Computed values

r2SCAN+rVV10 predicts that B2 AlRh in Pm-3m has a Poisson's ratio (Voigt–Reuss–Hill average) of 0.288, a longitudinal wave velocity of the polycrystalline aggregate of 6.667 km s⁻¹, an isotropic aggregate V_S of 3.640 km s⁻¹ and a Debye temperature from elastic constants of 512.3 K.
revPBE predicts that TlPbI3 (thallium lead iodide) in Pm-3m, No. 221 (lattice fixed to that of CsPbI3) has a Poisson's ratio (Voigt–Reuss–Hill average) of 0.317, a longitudinal wave velocity of the polycrystalline aggregate of 1.917 km s⁻¹, an isotropic aggregate V_S of 0.992 km s⁻¹ and a Debye temperature from elastic constants of 86.73 K.
AM05 predicts that zincblende aluminum phosphide in F-43m, No. 216 has a Poisson's ratio (Voigt–Reuss–Hill average) of 0.270, an empirical Vickers hardness estimate of 6.951 GPa, a longitudinal wave velocity of the polycrystalline aggregate of 7.908 km s⁻¹, an isotropic aggregate V_S of 4.440 km s⁻¹ and a Debye temperature from elastic constants of 536.5 K. In the lab, it shows a microindentation hardness of 5.5 GPa and a Debye temperature of 687 K (300 K).
DFT (PBEsol) predicts that Si (silicon) has a Poisson's ratio (Voigt–Reuss–Hill average) of 0.230, an empirical Vickers hardness estimate of 9.316 GPa, a longitudinal wave velocity of the polycrystalline aggregate of 8.700 km s⁻¹, an isotropic aggregate V_S of 5.150 km s⁻¹ and a Debye temperature from elastic constants of 625.2 K. In experiments on it, the Poisson's ratio is 0.28 (298 K), the microindentation hardness is 1150 kgf/mm², the longitudinal speed of sound is 9 km/s (cubic), the transverse speed of sound is 5.5 km/s and the Debye temperature is 645 K (single crystal, 280 K).
PBEsol+D3(BJ) predicts that Rb2PbCl6 (rubidium hexachloroplumbate) in Fm-3m, No. 225 has a Poisson's ratio (Voigt–Reuss–Hill average) of 0.289, a longitudinal wave velocity of the polycrystalline aggregate of 2.835 km s⁻¹, an isotropic aggregate V_S of 1.544 km s⁻¹ and a Debye temperature from elastic constants of 170.4 K.
DFT (PBE) predicts that CaTaO3 in Pm-3m has a Poisson's ratio (Voigt–Reuss–Hill average) of 0.348, a longitudinal wave velocity of the polycrystalline aggregate of 6.258 km s⁻¹, an isotropic aggregate V_S of 3.018 km s⁻¹ and a Debye temperature from elastic constants of 431.4 K.
DFT (LDA) predicts that Ca6SiGeN2 in Fm-3m, No. 225 has a Poisson's ratio (Voigt–Reuss–Hill average) of 0.231, a longitudinal wave velocity of the polycrystalline aggregate of 6.530 km s⁻¹, an isotropic aggregate V_S of 3.862 km s⁻¹ and a Debye temperature from elastic constants of 464.2 K.
DFT (r2SCAN) predicts that cubic perovskite potassium cadmium fluoride has a Poisson's ratio (Voigt–Reuss–Hill average) of 0.339, a longitudinal wave velocity of the polycrystalline aggregate of 4.920 km s⁻¹, an isotropic aggregate V_S of 2.429 km s⁻¹ and a Debye temperature from elastic constants of 315.7 K.
DFT (LDA) gives cubic boron arsenide a Poisson's ratio (Voigt–Reuss–Hill average) of 0.141, an empirical Vickers hardness estimate of 20.45 GPa, a longitudinal wave velocity of the polycrystalline aggregate of 7.762 km s⁻¹, an isotropic aggregate V_S of 5.018 km s⁻¹ and a Debye temperature from elastic constants of 693.1 K. As measured, it has a Poisson's ratio of 0.22 (cubic), a Knoop hardness of 1900 kgf/mm², or 18.63 GPa (sphalerite) and a Debye temperature of 800 K (zincblende).
DFT (PBEsol) gives cubic perovskite BaMoO3 in Pm-3m a Poisson's ratio (Voigt–Reuss–Hill average) of 0.281, a longitudinal wave velocity of the polycrystalline aggregate of 6.784 km s⁻¹, an isotropic aggregate V_S of 3.745 km s⁻¹ and a Debye temperature from elastic constants of 529.6 K.
DFT (PBEsol) gives K2PdF6 (potassium hexafluoropalladate(IV)) in Fm-3m, No. 225 a Poisson's ratio (Voigt–Reuss–Hill average) of 0.290, a longitudinal wave velocity of the polycrystalline aggregate of 3.052 km s⁻¹, an isotropic aggregate V_S of 1.661 km s⁻¹ and a Debye temperature from elastic constants of 221.0 K.
DFT (r2SCAN) predicts that Cu3Au-type Au3Li has a Poisson's ratio (Voigt–Reuss–Hill average) of 0.391, a longitudinal wave velocity of the polycrystalline aggregate of 3.181 km s⁻¹, an isotropic aggregate V_S of 1.344 km s⁻¹ and a Debye temperature from elastic constants of 177.4 K.
MS2 gives antifluorite Mg2Ge in Fm-3m a Poisson's ratio (Voigt–Reuss–Hill average) of 0.174, a longitudinal wave velocity of the polycrystalline aggregate of 6.115 km s⁻¹, an isotropic aggregate V_S of 3.843 km s⁻¹ and a Debye temperature from elastic constants of 452.4 K. Experiment gives it a Debye temperature of 488 K (calorimetric, specific heat).
DFT (PBE) gives clausthalite (lead selenide) a Poisson's ratio (Voigt–Reuss–Hill average) of 0.256, a longitudinal wave velocity of the polycrystalline aggregate of 3.246 km s⁻¹, an isotropic aggregate V_S of 1.859 km s⁻¹ and a Debye temperature from elastic constants of 197.8 K. In experiments on it, the Poisson's ratio is 0.29 (300 K, from measured sound speeds, ultrasonic pulse-echo), the longitudinal speed of sound is 3200 m/s (300 K, ultrasonic pulse-echo), the transverse speed of sound is 1750 m/s (300 K, ultrasonic pulse-echo) and the Debye temperature is 144 K.
DFT (PBEsol) predicts that Sr2WMoO6 in Fm-3m, No. 225 (remark: doubtful) has a Poisson's ratio (Voigt–Reuss–Hill average) of 0.322, a longitudinal wave velocity of the polycrystalline aggregate of 6.474 km s⁻¹, an isotropic aggregate V_S of 3.320 km s⁻¹ and a Debye temperature from elastic constants of 478.1 K.
DFT (LDA) predicts that antiperovskite Sc3BIn in Pm-3m has a Poisson's ratio (Voigt–Reuss–Hill average) of 0.232, a longitudinal wave velocity of the polycrystalline aggregate of 6.018 km s⁻¹, an isotropic aggregate V_S of 3.554 km s⁻¹ and a Debye temperature from elastic constants of 437.6 K.
DFT (PBE) predicts that Na2NiF6 in Fm-3m has a Poisson's ratio (Voigt–Reuss–Hill average) of 0.294, a longitudinal wave velocity of the polycrystalline aggregate of 3.858 km s⁻¹, an isotropic aggregate V_S of 2.082 km s⁻¹ and a Debye temperature from elastic constants of 297.2 K.
DFT (PBE) gives Ti3Ag in Pm-3m, No. 221 a Poisson's ratio (Voigt–Reuss–Hill average) of 0.418, a longitudinal wave velocity of the polycrystalline aggregate of 4.895 km s⁻¹, an isotropic aggregate V_S of 1.836 km s⁻¹ and a Debye temperature from elastic constants of 240.4 K.
AM05 gives CsLiCrO4 (cesium lithium chromate) in F-43m, No. 216 a Poisson's ratio (Voigt–Reuss–Hill average) of 0.401, a longitudinal wave velocity of the polycrystalline aggregate of 3.775 km s⁻¹, an isotropic aggregate V_S of 1.534 km s⁻¹ and a Debye temperature from elastic constants of 193.1 K.
DFT (LDA) predicts that rocksalt indium nitride in Fm-3m, No. 225 (lattice fixed to that of HfN) has a Poisson's ratio (Voigt–Reuss–Hill average) of 0.286, a longitudinal wave velocity of the polycrystalline aggregate of 7.294 km s⁻¹, an isotropic aggregate V_S of 3.994 km s⁻¹ and a Debye temperature from elastic constants of 592.9 K. When unstrained InN (wurtzite, P63mc) is measured, the Debye temperature is 660 K (calorimetric, calorimetry).
LAK gives rocksalt silver chloride in Fm-3m, No. 225 a Poisson's ratio (Voigt–Reuss–Hill average) of 0.413, a longitudinal wave velocity of the polycrystalline aggregate of 3.327 km s⁻¹, an isotropic aggregate V_S of 1.279 km s⁻¹ and a Debye temperature from elastic constants of 152.0 K. Experiment gives AgCl (Fm-3m) a Poisson's ratio of 0.41 (cerargyrite), a longitudinal speed of sound of 3.132 km/s (rock salt, 293 K, Hill average of single-crystal constants, ultrasonic pulse), a transverse speed of sound of 1.206 km/s (rock salt, 300 K, Hill average of single-crystal constants, ultrasonic pulse) and a Debye temperature of 180 K (calorimetric, fit at T near theta/2).
DFT (PBE) gives spinel cadmium gallate a Poisson's ratio (Voigt–Reuss–Hill average) of 0.343, a longitudinal wave velocity of the polycrystalline aggregate of 6.015 km s⁻¹, an isotropic aggregate V_S of 2.940 km s⁻¹ and a Debye temperature from elastic constants of 429.7 K.
DFT (PBE) gives normal spinel magnesium orthostannate in Fd-3m, No. 227 a Poisson's ratio (Voigt–Reuss–Hill average) of 0.294, a longitudinal wave velocity of the polycrystalline aggregate of 6.973 km s⁻¹, an isotropic aggregate V_S of 3.768 km s⁻¹ and a Debye temperature from elastic constants of 552.4 K. Experiment gives Mg2SnO4 (Fd-3m) a longitudinal speed of sound of 6.83 km/s (spinel, polycrystal) and a transverse speed of sound of 3.91 km/s (spinel, polycrystal).
DFT (PBEsol) gives cubic perovskite cesium cadmium chloride a Poisson's ratio (Voigt–Reuss–Hill average) of 0.302, a longitudinal wave velocity of the polycrystalline aggregate of 3.736 km s⁻¹, an isotropic aggregate V_S of 1.988 km s⁻¹ and a Debye temperature from elastic constants of 217.5 K.
DFT (LDA) gives cubic perovskite cesium tin fluoride a Poisson's ratio (Voigt–Reuss–Hill average) of 0.367, a longitudinal wave velocity of the polycrystalline aggregate of 4.026 km s⁻¹, an isotropic aggregate V_S of 1.845 km s⁻¹ and a Debye temperature from elastic constants of 229.4 K.
DFT (PBEsol) predicts that BaSrTi2O6 (BST50) in Fm-3m, No. 225 has a Poisson's ratio (Voigt–Reuss–Hill average) of 0.236, a longitudinal wave velocity of the polycrystalline aggregate of 7.727 km s⁻¹, an isotropic aggregate V_S of 4.542 km s⁻¹ and a Debye temperature from elastic constants of 651.8 K.
DFT (r2SCAN) gives Li3SbS4 (lithium thioantimonate) in P-43m, No. 215 a Poisson's ratio (Voigt–Reuss–Hill average) of 0.243, a longitudinal wave velocity of the polycrystalline aggregate of 3.025 km s⁻¹, an isotropic aggregate V_S of 1.762 km s⁻¹ and a Debye temperature from elastic constants of 189.4 K.
DFT (PBEsol) gives KGeI3 (potassium germanium iodide) in Pm-3m, No. 221 a Poisson's ratio (Voigt–Reuss–Hill average) of 0.263, a longitudinal wave velocity of the polycrystalline aggregate of 2.966 km s⁻¹, an isotropic aggregate V_S of 1.681 km s⁻¹ and a Debye temperature from elastic constants of 164.4 K.
DFT (LDA) predicts that rocksalt cesium iodide has a Poisson's ratio (Voigt–Reuss–Hill average) of 0.322, a longitudinal wave velocity of the polycrystalline aggregate of 2.271 km s⁻¹, an isotropic aggregate V_S of 1.163 km s⁻¹ and a Debye temperature from elastic constants of 103.6 K. In the lab, CsI (CsCl structure, Pm-3m) shows a longitudinal speed of sound of 2.212 km/s (polycrystal, derived from elastic constants and density, VRH average). In the lab, CsI (CsCl type, Pm-3m) shows a Poisson's ratio of 0.26, a transverse speed of sound of 1.276 km/s (286 K, Hill average from single-crystal constants, ultrasonic pulse) and a Debye temperature of 127 K (298 K).
PBEsol+SOC predicts that KCl (potassium chloride) has a Poisson's ratio (Voigt–Reuss–Hill average) of 0.272, a longitudinal wave velocity of the polycrystalline aggregate of 3.968 km s⁻¹, an isotropic aggregate V_S of 2.220 km s⁻¹ and a Debye temperature from elastic constants of 235.5 K. In the lab, it shows a Poisson's ratio of 0.29 (rocksalt), a longitudinal speed of sound of 3.933 km/s (rock salt, 295 K, Hill average from single-crystal elastic constants, ultrasonic pulse), a transverse speed of sound of 2.182 km/s (rock salt, 298 K, Hill average from single-crystal elastic constants, ultrasonic pulse) and a Debye temperature of 230 K (sylvite).
DFT (r2SCAN) predicts that MoO3 in Pm-3m has a Poisson's ratio (Voigt–Reuss–Hill average) of 0.274, a longitudinal wave velocity of the polycrystalline aggregate of 9.476 km s⁻¹, an isotropic aggregate V_S of 5.286 km s⁻¹ and a Debye temperature from elastic constants of 733.3 K. In the lab, MoO3 (Pnma) shows a Debye temperature of 340 K (calorimetric, specific heat).
DFT (PBE) predicts that Ge (germanium) has a Poisson's ratio (Voigt–Reuss–Hill average) of 0.210, an empirical Vickers hardness estimate of 6.411 GPa, a longitudinal wave velocity of the polycrystalline aggregate of 4.800 km s⁻¹, an isotropic aggregate V_S of 2.908 km s⁻¹ and a Debye temperature from elastic constants of 331.6 K. Measurements on it find a Poisson's ratio of 0.26 (diamond, 300 K), a Knoop hardness of 800 kgf/mm² (diamond, 298 K), a longitudinal speed of sound of 5.295 km/s (cubic, 0 K), a transverse speed of sound of 3.1 km/s (293 K) and a Debye temperature of 374 K (pure).